{"compound": "C6H6IP", "space_group": "P21/m", "system": "-2.4% [010] uniaxial strain, lateral dimensions fixed", "method": "HSE06+D3", "theoretical smallest direct gap [eV]": 3.877}
{"compound": "Ba3ZnTaNbO9", "space_group": "P3m1", "method": "MACE-MPA-0 (machine-learned potential)", "volume [Å³/atom]": 14}
{"compound": "C8H16N2O8S2", "space_group": "P-1", "system": "uniaxially strained by -1% along [001]", "method": "HSE06+D3", "remark": "doubtful", "hole mass (harmonic mean over directions) [m_e]": 8.030}
{"compound": "SeO2Cl2", "space_group": "Fdd2", "system": "under an applied pressure of 8 GPa", "method": "GLLB-SC", "remark": "doubtful", "hole mass (harmonic mean over directions) [m_e]": 4.413}
{"compound": "AlGaS2Te", "space_group": "Pmm2", "system": "applied [100]–[001] shear of +4.5%", "method": "SevenNet-l3i5+D3(BJ) (machine-learned potential)", "energy relative to the unstrained cell [meV/atom]": 2.972, "shear stress [GPa]": 0.850}
{"compound": "α-silver antimony sulfide", "space_group": "C2/c", "system": "biaxial ε_∥ = +2.4%, (100) plane", "method": "PET-OMat-S (machine-learned potential)", "volume [Å³/atom]": 25, "experiment": "unstrained AgSbS2 (C2/c): volume 23.17 Å³/atom (diffraction)"}
{"compound": "In2SnS5", "space_group": "P1", "method": "r²SCANh", "theoretical smallest direct gap [eV]": 2.529}
{"compound": "BiO2", "space_group": "C2/c", "method": "r2SCAN meta-GGA", "shear modulus (Hill average) [GPa]": 46.31, "Young's modulus (Hill average) [GPa]": 116.8, "Poisson's ratio (Hill average)": 0.262, "longitudinal speed of sound in a polycrystal [km/s]": 3.921, "transverse speed of sound in a polycrystal [km/s]": 2.228}
{"compound": "CrPt5P", "space_group": "P4/mmm", "system": "spins alternating (001) planes", "method": "DFT-LDA", "density of states within about 0.4 eV of the Fermi level [states/eV per atom]": 0.798, "largest spin moment on one atom [μB]": 2.876}
{"compound": "C7H11NO5", "space_group": "P-1", "system": "uniaxially strained by -2% along [010]", "method": "r2SCAN meta-GGA", "remark": "doubtful", "hole mass (harmonic mean over directions) [m_e]": 5.792}
{"compound": "CuAl2-type dichromium boride", "system": "biaxial ε_∥ = +1%, (001) plane", "method": "PBEsol+DMFT", "largest lasting moment of a d shell in the paramagnet [μB]": 0.197, "largest instantaneous moment of a d shell [μB]": 1.922, "mass enhancement of the quasiparticles": 1.264}
{"compound": "C4HAs5", "space_group": "P21/c", "method": "HSE06+D3(BJ)", "remark": "doubtful: it includes the strain energy of another functional's geometry", "formation energy [eV/atom]": 0.5}
{"compound": "Zr8Co2N", "space_group": "C2/m", "system": "-2.4% uniaxial strain along [010]", "method": "r2SCAN meta-GGA", "volume [Å³/atom]": 19}
{"compound": "SnReS4", "space_group": "C2/m", "method": "r²SCAN+rVV10", "density of states within about 0.2 eV of the Fermi level [states/eV per atom]": 0.325, "spin polarisation near the Fermi level [%]": 50.28, "largest spin moment on one atom [μB]": 1.801}
{"compound": "Ba3Co2O6", "space_group": "I4/mmm", "method": "r2SCAN meta-GGA", "formation energy [eV/atom]": -2.2}
{"compound": "CoNi3", "space_group": "P-6m2", "system": "+1% biaxial strain in the (0001) plane", "method": "r²SCAN+rVV10", "density of states within about 0.2 eV of the Fermi level [states/eV per atom]": 1.184, "mean Fermi velocity [10⁵ m/s]": 2.958, "spin polarisation near the Fermi level [%]": -76.20, "largest spin moment on one atom [μB]": 1.996, "energy relative to the unstrained cell [meV/atom]": 3.289, "mean in-plane stress, positive in tension [GPa]": 4.688, "experiment": "unstrained CoNi3 (Fm-3m): ordered moment 1.9 μB (for Co, neutron diffraction)"}
{"compound": "Cu3CS4", "space_group": "I-42m", "method": "r²SCAN+D3(BJ)", "formation energy [eV/atom]": -0.1}
{"compound": "Sb6TeO12", "space_group": "R-3", "method": "DFT (PBEsol)", "theoretical band gap [eV]": 2.4}
{"compound": "La3CuZrS7", "space_group": "P63", "system": "biaxial ε_∥ = +1.2%, (10-10) plane", "method": "DFT (PBEsol)", "electron effective mass [m_e]": 0.80}
{"compound": "Hf2MnCo3", "space_group": "P63/mmc", "method": "DFT-LDA", "remark": "not the ground state", "magnetic moment [μB/atom]": 0.0}
{"compound": "WPdSi", "space_group": "Pnma", "system": "constrained to the TiPdSi lattice", "method": "DFT (PBEsol)", "density of states within about 0.4 eV of the Fermi level [states/eV per atom]": 0.580}
{"compound": "C16H12N8S2", "space_group": "P-1", "method": "r²SCAN+D3(BJ)-ATM", "remark": "doubtful", "hole mass (harmonic mean over directions) [m_e]": 4.156}
{"compound": "Ga4SeS3", "space_group": "C2/m", "system": "C2/m order with 50% unlike pairs", "method": "MACE-MPA-0+D3(BJ) (machine-learned potential)", "volume [Å³/atom]": 23}
{"compound": "PuGa2", "space_group": "P6/mmm", "system": "biaxial ε_∥ = +1.5%, (11-20) plane", "method": "r2SCAN meta-GGA", "magnetic moment [μB/atom]": 1.9}